rocksalt BaS (uniaxial [110] strain of +2%) was studied in PET-OMAD-S (machine-learned potential) (remark: without LO-TO splitting), where its maximum zone-center phonon frequency (no LO-TO splitting) equals 147 cm^-1. When unstrained BaS (Fm-3m) is measured, the highest zone-centre phonon is 150 cm⁻¹ (infrared reflection TO mode). MoS6Sn2 (C2/m, monoclinic) (biaxially strained by -2.4% in the (001) plane) was studied in rev-vdW-DF2, where its near-Fermi-level density of states (DOS, window half-width ≈ 0.2 eV) equals 0.423 states/eV per atom, its spin polarization near EF equals 32.75 %, its largest single-site spin moment (m_max) equals 0.485 Bohr magnetons, its energy relative to the unstrained structure equals 8.191 meV per atom and its half-trace of the in-plane stress tensor (compression negative) equals -2.576 GPa. Within r2SCAN, K3S4Sb (I-43m, cubic) is found to have a calculated VBM–CBM gap of 2.67 eV. Within PBEsol+D3, Al2AsGa2P3 (Amm2, orthorhombic) (uniaxial [010] strain of +1.2%) is found to have a calculated VBM–CBM gap of 1.24 eV. A sheet of HfSnS2Se2 (+1.6% biaxial strain in its plane) was studied in PBE, where its ionization potential (IP) equals 6.27 eV. S3Se3Sn2Ti (Cm, monoclinic) was studied in optB88-vdW, where its near-Fermi-level density of states (DOS, window half-width ≈ 0.2 eV) equals 0.210 states/eV per atom. Within PBE, ordered Hf0.4Ti0.6O2 (R-3m, rhombohedral) is found to have a ΔHf of -3.04 eV per atom. AsGaInSb (P3m1, trigonal) was studied in SevenNet-0 (machine-learned potential), where its volume equals 29.8 A^3/atom. Fe2InTm (Fm-3m, cubic) was studied in PET-OMat-S (machine-learned potential), where its softest optical mode frequency at q = 0 (negative if unstable) equals 71.52 cm^-1. Within PBEsol+D3(BJ), In2O3 (P3_121, trigonal) is found to have a calculated direct band gap of 0.417 eV. As measured, In2O3 (cubic bixbyite, Ia-3) has a band gap of 2.9 eV. ZrTiSi2 (P21/m) (-0.5% biaxial strain in the (100) plane) was studied in PBE, where its calculated VBM–CBM gap equals 0.00 eV. A nanosheet of Te2Zr (-0.5% uniaxial strain along the shortest lattice vector) was studied in PBEsol, where its near-Fermi-level density of states (DOS, window half-width ≈ 0.2 eV) equals 0.314 states/eV per atom, its energy relative to the unstrained structure equals 0.068 meV per atom and its uniaxial stress (tension positive) equals -0.218 N/m. Within r2SCAN, SnSe2 (I-42d) is found to have a calculated direct band gap of 1.660 eV. Experimentally, SnSe2 (P-3m1) has a smallest direct gap of 1.62 eV (optical measurement). Within PBE0, BPO4 (P21) (at 15 GPa) is found to have a calculated VBM–CBM gap of 10.11 eV. Within PBE, MoReS2Se2 (Cm, monoclinic) is found to have a near-Fermi-level density of states (DOS, window half-width ≈ 0.2 eV) of 0.420 states/eV per atom. Within PET-OMat-S (machine-learned potential), LaLuO3 (P3m1, trigonal) (at 4 GPa) is found to have a volume of 14.2 A^3/atom. Within PET-OMAD-S (machine-learned potential), C8HfSi7 (P3m1, trigonal) is found to have a ΔHf of -0.18 eV per atom. Within PBE, CuAlF4 (Cmmm) is found to have a ΔHf of -2.60 eV per atom. NbP (I41md) was studied in r2SCAN, where its bulk modulus K equals 196 GPa. Experiment gives it a bulk modulus of 207 GPa (synchrotron XRD in a diamond anvil cell). MoSe2Te2W (P3m1, trigonal) was studied in MACE-MPA-0 (machine-learned potential) (remark: doubtful: it includes the strain energy of another functional's geometry), where its ΔHf equals -0.39 eV per atom. A nanosheet of PbS2Sn (biaxial in-plane strain ε = +1.5%) was studied in HSE06@PBE (remark: doubtful), where its electron affinity (EA) equals 3.20 eV. ordered Sn0.1Si0.4Ge0.5 (I-4m2, tetragonal) was studied in PBE, where its softest optical mode frequency at q = 0 (negative if unstable) equals 52.12 cm^-1. Cu2MnGaTe4 (I-4) (+1.6% biaxial strain in the (001) plane, other dimensions held) was studied in PBEsol, where its magnetization M equals 0.50 μB per atom. GeMg2O6Si (R3, rhombohedral) was studied in SevenNet-l3i5 (machine-learned potential), where its ΔHf equals -2.40 eV per atom.